{"formula": "MgAl10O16", "sg": "Cm, no. 8", "xc": "DFT-HSE06", "strength of the strongest infrared line in HSE06 [km/mol per formula unit]": 1394, "strength per volume of all the infrared lines in HSE06 [km/mol per Å³]": 83.09, "share of the strongest infrared line in the strength of all, in HSE06 [%]": 7, "highest vibration at Γ, without the longitudinal shift, in HSE06 [cm⁻¹]": 913}
{"formula": "monoclinic FeNbO4", "sg": "P2/c", "measured": "highest zone-centre phonon = 818 cm⁻¹ (monoclinic, ordered wolframite type, powder, Raman)", "xc": "DFT-HSE06", "strength of the strongest infrared line in HSE06 [km/mol per formula unit]": 1746, "strength per volume of all the infrared lines in HSE06 [km/mol per Å³]": 147.29, "share of the strongest infrared line in the strength of all, in HSE06 [%]": 18, "highest vibration at Γ, without the longitudinal shift, in HSE06 [cm⁻¹]": 829}